DFT results

[PET-OMat-S (machine-learned potential)] wurtzite zinc monosulfide (P6_3mc), +1.6% biaxial strain in the (0001) plane: κl,avg (300 K) = 24.90 W/(m·K), in-plane (⊥ c) lattice thermal conductivity at 300 K = 24.40 W/(m·K), κL along the c axis at 300 K = 25.89 W/(m·K), orientation-averaged phonon thermal conductivity at 300 K for isotopically pure material = 26.39 W/(m·K); vs measured: ZnS (cubic, F-43m): thermal conductivity 27 W/(m K) (single crystal, undoped); unstrained ZnS (wurtzite, P63mc): thermal conductivity 27 W/(m K) (in the basal plane); unstrained ZnS (zincblende, F-43m): thermal conductivity 0.264 W/(cm K) (273 K)
[DFT (LDA)] Ca3Cd2Hg (P-3m1): electronic DOS in a window of about ±0.4 eV centered on the Fermi energy = 0.614 states/eV per atom, maximum phonon frequency at Γ (simulation cell) = 183.2 cm^-1, formation energy referenced to the Pm-3m phases of CaHg and CaCd = -0.960 meV/atom
[DFT-r2SCAN] Ru2Mo (I4/mmm): electronic DOS in a window of about ±0.2 eV centered on the Fermi energy = 1.231 states/eV per atom, average Fermi velocity = 4.412 10⁵ m/s, directionally averaged bare plasma frequency = 7.755 eV, Drude ħω_p (ab-plane component) = 8.172 eV, Drude plasma energy ħω_p along the c axis = 6.843 eV, (ρλ)_avg over directions = 4.495 10⁻¹⁶ Ω m²
[DFT-PBEsol] caesium auride (CsAu) (Pm-3m): unit cell dimension a = 4.169 Å, theoretical density = 7.562 g/cm3, ⟨dNN⟩ = 3.610 Å, min. Au–1NN distance = 3.610 Å, longest Au–X distance (X = first-shell neighbor) = 3.610 Å; vs measured: a = 4.263 Å (X-ray diffraction), density 7.065 g/cm³ (CsCl type)
[r²SCAN+D3(BJ)] K4Br3F (Pm-3m) (remark: doubtful: it includes the strain energy of another functional's geometry): formation energy referenced to the Fm-3m phases of KF and KBr = 116.5 meV/atom
[DFT-PBEsol] B2 cobalt monoaluminide: B0 = 194 GPa; vs measured: bulk modulus 162 GPa
[DFT-PBEsol] α-magnesium dihydride: calculated band gap Eg = 3.5 eV
[PET-MAD-S 1.6 (machine-learned potential)] InPd2Au (P-3m1): atomic volume = 17 Å³ per atom
[DFT-PBEsol] TaSiC2 (R3m): min. optical phonon freq. at Γ (imag. as negative) = 136.9 cm^-1
[WC] YAl2 (Fd-3m): electronic DOS in a window of about ±0.2 eV centered on the Fermi energy = 0.639 states/eV per atom
[DFT-PBE] MoVN2 (P-6m2), on the lattice of NbVN2: electronic DOS in a window of about ±0.2 eV centered on the Fermi energy = 0.449 states/eV per atom, average Fermi velocity = 3.361 10⁵ m/s
[PET-MAD-S 1.6 (machine-learned potential)] Heusler Pd2LiGe, -1% uniaxial strain along [001]: atomic volume = 14 Å³ per atom